Computed values

| crystal | symmetry | system | method | volume [Å³/atom] | measured |
|---|---|---|---|---|---|
| Ag4Al3 | Immm | under biaxial strain of -2% in the (001) plane | PET-MAD-S 1.6 (machine-learned potential) | 16 | - |
| SrAuSi | Pmma | - | PBEsol | 24 | - |
| CsKBiF6 | P3m1 | - | SevenNet-0 (machine-learned potential) | 20 | - |
| δ-HfN | - | +2.4% axial strain in the [111] direction | HISS+SOC | 12 | unstrained HfN (Fm-3m): volume = 11.53 Å³/atom (diffraction) |
| SrSnO3 | R-3 | - | PET-OMAD-S (machine-learned potential) | 15 | SrSnO3 (Pnma): volume = 13.07 Å³/atom (diffraction) |
| Au10InSn | C2/m | - | r²SCAN | 18 | - |
| Sn5S4Te | R-3m | - | r²SCAN | 26 | - |
| Ba2GeSe4 | Ama2 | under biaxial strain of -2.4% in the (001) plane | PET-OMAD-S (machine-learned potential) | 31 | unstrained Ba2GeSe4 (P21/m): volume = 30.72 Å³/atom (diffraction) |
| Al2SnTe | I-42d | - | PET-OMAD-S (machine-learned potential) | 30 | - |
| RuNiRh | I4mm | - | optB88-vdW | 13 | - |
| ZrTiSe4 | P2/m | under biaxial strain of -1.5% in the (100) plane | HSE06+D3(BJ) | 21 | unstrained ZrTiSe4 (P2/m): volume = 23.13 Å³/atom (diffraction) |
| InAlPSb | Pmm2 | under 0.5 GPa | r²SCAN | 27 | - |
| MoPt2 | Immm | -3% axial strain in the [010] direction | PET-OMAD-S (machine-learned potential) | 15 | unstrained MoPt2 (Immm): volume = 14.77 Å³/atom (diffraction) |
| InGa3AlN5 | R3m | under biaxial strain of +1.6% in the (0001) plane | GFN1-xTB (tight binding) | 14 | - |
| Pd3Pt2AuIn6 | Immm | - | r²SCAN | 18 | - |
| Mg6SnO8 | Fm-3m | - | MACE-MPA-0 (machine-learned potential) | 11 | - |